Calculations on Cd₄OS₃ (I-42m, no. 121) with DFT-r2SCAN yield a magnetic moment per atom of 0.00 μ_B/atom.

With HSE06 + spin-orbit coupling, we obtain for the MgS–Mg₀.₇₅Cd₀.₂₅S heterointerface on GaAs(001) a conduction-band offset (Mg0.75Cd0.25S minus MgS) of -0.510 eV, a valence-band offset (MgS minus Mg0.75Cd0.25S) of -0.319 eV, a calculated bandgap of MgS of 4.53 eV and a calculated bandgap of Mg0.75Cd0.25S of 3.71 eV.

Calculations on a 1T'-MoTe₂(001)/fcc Th(111) junction with r2SCAN+rVV10 yield an interface separation energy of 1.82 J m-2, a shortest nearest-neighbour distance across the interface of 3.16 Å and a work function difference (MoTe₂ minus Th) of 0.974 eV.

With r2SCAN+rVV10, we obtain for an orthorhombic VB(001)/tetragonal ZrO₂(100) junction, coincidence cell 2 a shortest nearest-neighbour distance across the interface of 1.42 Å and a dipole potential step across the interface of 1.26 eV.

Calculations on Mn₅Ge₃ (P6₃/mcm, no. 193) with DFT-r2SCAN yield a maximum local moment m_max of 3.45 μ_B, a net magnetization of 1.597 T, a magnitude of the spin polarisation of the Fermi-level density of states of 8 % and a lowest energy among non-FM spin configurations, referenced to FM of 14 meV per magnetic atom. When Mn5Ge3 (P63/mcm) is measured, the ordered moment is 2.82 μB (hexagonal D8_8 (Mn5Si3 type), single crystal, for Mn, 2 K, isothermal dc magnetization) and the saturation magnetisation is 1.24 T.

Calculations on a rock-salt PaAs(100)/fcc Ni(100) junction with r2SCAN+rVV10 yield an interface separation energy of 3.42 J m-2, a shortest nearest-neighbour distance across the interface of 2.35 Å and a work function difference (PaAs minus Ni) of -1.51 eV.

Calculations on P63mc KSnAs(10-10) on P4mm BaTiO3(100) with r2SCAN+rVV10 yield an interface separation energy of 0.937 J m-2, a shortest nearest-neighbour distance across the interface of 2.17 Å and a dipole potential step across the interface of -1.08 eV.

With r2SCAN+rVV10, we obtain for a δ-Ni₂Si(001)/trigonal Ag₂F(01-11) junction an interface separation energy of 1.99 J m-2, a shortest nearest-neighbour distance across the interface of 1.80 Å and a work function difference (Ni₂Si minus Ag₂F) of 0.0482 eV.

Calculations on P42/mnm IrO2(100) on P-4m2 AlInP2(112) [zincblende (110)] with r2SCAN+rVV10 yield a shortest nearest-neighbour distance across the interface of 1.68 Å and a dipole potential step across the interface of 0.962 eV.

With r2SCAN+rVV10, we obtain for a tetragonal InGaP₂(112) [zincblende (110)]/orthorhombic ZnGeN₂(010) junction an interface separation energy of 1.55 J m-2, a shortest nearest-neighbour distance across the interface of 1.72 Å and a dipole potential step across the interface of -0.181 eV.

Calculations on an orthorhombic LaGaO₃(001)/cubic ZnS(110) junction with r2SCAN+rVV10 yield an interface separation energy of 1.20 J m-2, a shortest nearest-neighbour distance across the interface of 2.01 Å and a dipole potential step across the interface of -0.951 eV.

Calculations on hexagonal NbB₂(0001)/trigonal La₂O₂Se(0001) with r2SCAN+rVV10 with HSE06 band edges (remark: this method failed a lab check: a barrier's change between two metals on one substrate) yield a ΦBn of 0.659 eV and a ΦBp of 2.60 eV.

With r2SCAN+rVV10 with HSE06 band edges, we obtain for GeBi2Te4 on CdPSe3 (remark: this method failed a lab check: barrier for holes) a valence-band offset (CdPSe₃ minus GeBi₂Te₄) of -0.880 eV.

With r2SCAN+rVV10, we obtain for SiTe (silicon monotelluride) (Cmc2₁, no. 36) a V/N of 28.7 Å^3/atom.

Calculations on a SnSe(010) [Cmcm]/TiO₂(100) [P4₂/mnm] junction with r2SCAN+rVV10 yield an interface separation energy of 0.356 J m-2, a shortest nearest-neighbour distance across the interface of 2.96 Å and a dipole potential step across the interface of -0.985 eV.

With r2SCAN+rVV10 with HSE06 band edges, we obtain for a cubic SrF₂(110)/cubic InP(110) junction a valence-band offset (SrF₂ minus InP) of -5.02 eV and a conduction-band offset (SrF₂ minus InP) of 2.67 eV. Experiment gives the interface of SrF2 with InP a valence band offset of 6.4 eV (in size, (001) face, photoemission) and a conduction band offset of 3.46 eV (in size, (001) face, photoemission).

Calculations on P63/mmc Re(0001) on P212121 ZnO2H2(010) with r2SCAN+rVV10 with HSE06 band edges (remark: this method failed a lab check: a barrier's change between two metals on one substrate) yield a ΦBn of 1.54 eV and a ΦBp of 3.38 eV.

With r2SCAN+rVV10 with HSE06 band edges, we obtain for a monoclinic Lu₂SiO₅(11-1)/antifluorite Mg₂Si(111) junction a valence-band offset (Lu₂SiO₅ minus Mg₂Si) of -5.13 eV and a conduction-band offset (Lu₂SiO₅ minus Mg₂Si) of 0.854 eV.

Calculations on the Al₀.₇₅Ga₀.₂₅As₀.₆₂₅Sb₀.₃₇₅–In₀.₄₃₇₅Ga₀.₅₆₂₅As₀.₆₂₅Sb₀.₃₇₅ heterointerface on InP(001) with HSE06 + spin-orbit coupling yield a conduction-band offset (In₀.₄₃₇₅Ga₀.₅₆₂₅As₀.₆₂₅Sb₀.₃₇₅ minus Al₀.₇₅Ga₀.₂₅As₀.₆₂₅Sb₀.₃₇₅) of -0.710 eV, a valence-band offset (Al₀.₇₅Ga₀.₂₅As₀.₆₂₅Sb₀.₃₇₅ minus In₀.₄₃₇₅Ga₀.₅₆₂₅As₀.₆₂₅Sb₀.₃₇₅) of -0.414 eV, a calculated bandgap of Al₀.₇₅Ga₀.₂₅As₀.₆₂₅Sb₀.₃₇₅ of 1.53 eV and a calculated bandgap of In₀.₄₃₇₅Ga₀.₅₆₂₅As₀.₆₂₅Sb₀.₃₇₅ of 0.404 eV.

Calculations on a cubic CeO₂(110)/orthorhombic GeSe(001) junction with r2SCAN+rVV10 yield an interface separation energy of 0.701 J m-2, a shortest nearest-neighbour distance across the interface of 1.74 Å and a dipole potential step across the interface of -0.172 eV.

Calculations on a WSeTe/MoTeSe van der Waals heterostructure with r2SCAN+rVV10 yield an interfacial binding energy (Eb) of 17.8 meV Å⁻², a vertical distance between the layers of 3.69 Å and an interlayer dipole step of -0.147 eV.

With r2SCAN+rVV10 with HSE06 band edges, we obtain for a rhombohedral KLaO₂(0001)/cubic ZrO₂(111) junction a valence-band offset (KLaO₂ minus ZrO₂) of 3.96 eV and a conduction-band offset (KLaO₂ minus ZrO₂) of 4.09 eV.

Calculations on NiSi₂(110)/1L PtS₂ with r2SCAN+rVV10 yield an unrelaxed work of separation W_sep of 0.513 J m-2, a vertical distance between the monolayer and the surface of 2.60 Å, a work function Φ of the contact of 4.82 eV and a vacuum-level shift ΔE_vac upon sheet adsorption of 0.343 eV.

Calculations on P63/mmc Ho(10-10) on F-43m BeTe(110) with r2SCAN+rVV10 with HSE06 band edges (remark: this method failed a lab check: a barrier's change between two metals on one substrate; 4f levels left out) yield a ΦBn of 0.934 eV and a ΦBp of 1.45 eV.